First-principles data

Crystal & Symmetry & System & Method & Remark & Result & lab value \\
\hline
tetragonal Bi & P4/nmm, tetragonal & - & revPBE & - & density of states within about 0.2 eV of the Fermi energy 0.604 states/eV per atom; mean magnitude of the group velocity on the Fermi surface 12.91 10⁵ m/s & - \\
rhombohedral Ba2C & R-3m, rhombohedral & at the lattice parameters of Ba2N & LDA & doubtful & density of states within about 0.2 eV of the Fermi energy 0.924 states/eV per atom & - \\
cubic Hf3InN4 & Pm-3m, cubic & - & WC & - & density of states within about 0.2 eV of the Fermi energy 0.312 states/eV per atom & - \\
face-centered cubic Cu & - & - & r2SCAN & - & density of states within about 0.2 eV of the Fermi energy 0.286 states/eV per atom; mean magnitude of the group velocity on the Fermi surface 11.39 10⁵ m/s; arithmetic mean of the Voigt and Reuss shear moduli 57.54 GPa; E_VRH 154.4 GPa; Poisson's ratio νH in the Hill approximation 0.342; polycrystalline P-wave velocity 5.098 km/s & shear modulus = 46 GPa (298 K, annealed), Young's modulus = 125 GPa (fcc, 298 K), Poisson's ratio = 0.34 (polycrystal, 295 K), longitudinal speed of sound = 4660 m/s (ultrasonic) \\
HTT La2CuO4 & - & - & r2SCAN & - & density of states within about 0.2 eV of the Fermi energy 0.155 states/eV per atom & - \\
hexagonal close-packed Ni & - & -0.8% equibiaxial strain in (11-20) & PBE & - & density of states within about 0.2 eV of the Fermi energy 1.948 states/eV per atom; mean magnitude of the group velocity on the Fermi surface 2.178 10⁵ m/s; spin polarization around the Fermi energy -83.09 %; largest local magnetic moment (spin contribution) 0.686 μB & unstrained Ni (fcc, Fm-3m): ordered moment = 0.6 μB (for Ni, 0 K, neutron diffraction) \\
orthorhombic Ti3VSi2Ge2 & Pmmm, orthorhombic & - & PBEsol & - & density of states within about 0.2 eV of the Fermi energy 0.666 states/eV per atom & - \\
TiBiFe2O6 & R3 & at 1.5 GPa & LDA & not the ground state & density of states within about 0.2 eV of the Fermi energy 0.579 states/eV per atom; spin polarization around the Fermi energy -99.92 %; largest local magnetic moment (spin contribution) 3.934 μB & - \\
Fe6PtCo & P4/mmm & +1.5% biaxial strain in the (110) plane & PBE & - & density of states within about 0.2 eV of the Fermi energy 0.557 states/eV per atom; spin polarization around the Fermi energy -41.94 %; largest local magnetic moment (spin contribution) 2.833 μB & - \\
L12 TaCo3 & - & - & PW91 & - & density of states within about 0.2 eV of the Fermi energy 0.904 states/eV per atom; mean magnitude of the group velocity on the Fermi surface 2.646 10⁵ m/s & - \\
rhombohedral Sb & R-3m, rhombohedral & - & r2SCAN & doubtful & density of states within about 0.2 eV of the Fermi energy 0.056 states/eV per atom & - \\
rhombohedral VMo2TaC4 & R3m, rhombohedral & -1.5% equibiaxial strain in (10-10) & revPBE & - & density of states within about 0.2 eV of the Fermi energy 0.495 states/eV per atom & - \\
NiH & Fm-3m & - & r2SCAN & doubtful & density of states within about 0.2 eV of the Fermi energy 0.378 states/eV per atom & - \\
rhombohedral Fe2CoPd & R3m, rhombohedral & - & BLYP & - & density of states within about 0.2 eV of the Fermi energy 0.890 states/eV per atom; mean magnitude of the group velocity on the Fermi surface 2.824 10⁵ m/s; spin polarization around the Fermi energy -66.45 %; largest local magnetic moment (spin contribution) 2.843 μB & - \\
orthorhombic ordered Ta0.2Nb0.8N & Amm2, orthorhombic & +1.6% biaxial strain parallel to (001), zero out-of-plane strain & LDA & - & density of states within about 0.2 eV of the Fermi energy 0.102 states/eV per atom & - \\
tetragonal SiGe2C & P-4m2, tetragonal & +1.5% [100] uniaxial strain, lateral dimensions fixed & GFN1-xTB (tight binding) & - & density of states within about 0.2 eV of the Fermi energy 0.093 states/eV per atom; strain energy Es 1.899 meV per atom; uniaxial stress (tension positive) 2.237 GPa & - \\